Simulation summary

Task: estimate the GGA-PBE result for NaMnBi (#129).
Answer: volume 26 Å³/atom

Experiment gives unstrained SiO2 (P42/mnm) an optical gap of 8.75 eV (single crystal, 290 K, optical absorption threshold).
Task: estimate the GGA-PBE result for high quartz (SiO$_2$) (biaxially strained by -1.5% in the (11-20) plane).
Answer: computed smallest direct gap 5.732 eV

Q: What does PBE+D3(BJ) give for TiMoS$_3$Se (#156) (-1% [11-20] uniaxial strain)?
A: The lattice constant a is 3.248 Å, the lattice constant c is 12.09 Å, the density is 4.825 g/cm³, the mean distance to the nearest neighbour is 2.423 Å, the shortest distance from Se to its first shell of neighbours is 2.542 Å and the longest distance from Se to its first shell of neighbours is 2.546 Å.

When Tl (P63/mmc) is measured, the volume is 28.04 Å³/atom (5 K, diffraction).
Task: estimate the GGA-PBEsol result for hcp Tl.
Answer: volume 29 Å³/atom

Task: estimate the r²SCAN result for a two-dimensional crystal of HfSn$_2$SSe$_5$ (biaxially strained in plane by +1.5%).
Answer: electron affinity 5.6 eV

Q: What does GGA-PBE give for Cu3Au-type ZrIr$_3$?
A: The lowest optical phonon at the zone centre (negative if imaginary) is 134.2 cm⁻¹.

Q: What does PET-OMAD-S (machine-learned potential) give for Ca$_4$P$_2$O (#139)?
A: The volume is 21 Å³/atom.

Q: What does GGA-PBE give for TlGa$_2$AlP$_4$ (#6)?
A: The volume is 23 Å³/atom.

Task: estimate the r²SCAN result for ZrWSn$_2$S$_8$ (#12).
Answer: volume 24 Å³/atom

Q: What does HSE06@PBE give for BaSrZr2O6 (Pmm2)?
A: The computed band gap is 5.2 eV.

Q: What does revPBE+D3(BJ) give for SrCd$_2$F$_6$ (#164) (remark: doubtful)?
A: The hole mass (harmonic mean over directions) is 4.342 m_e.

Task: estimate the r²SCAN result for Mo$_2$SSe$_2$Te (#6).
Answer: computed smallest direct gap 1.071 eV

Q: What does GGA-PBE give for CoNiSi$_4$ (#12) (+1.5% [001] uniaxial strain)?
A: The volume is 13 Å³/atom.

Task: estimate the GGA-PBEsol result for Ca$_2$ZrTiO$_6$ (#123).
Answer: bulk modulus 177 GPa

Q: What does PET-OMAD-S+D3(BJ) (machine-learned potential) give for Mg3ZnS4 (Pm-3m) (-1.5% biaxial strain in the (001) plane)?
A: The energy relative to the unstrained cell is 4.783 meV/atom and the mean in-plane stress, positive in tension is -3.161 GPa.

Task: estimate the GGA-PBE result for SrCaZr$_2$O$_6$ (#44) (pressure: 10 GPa).
Answer: computed smallest direct gap 3.802 eV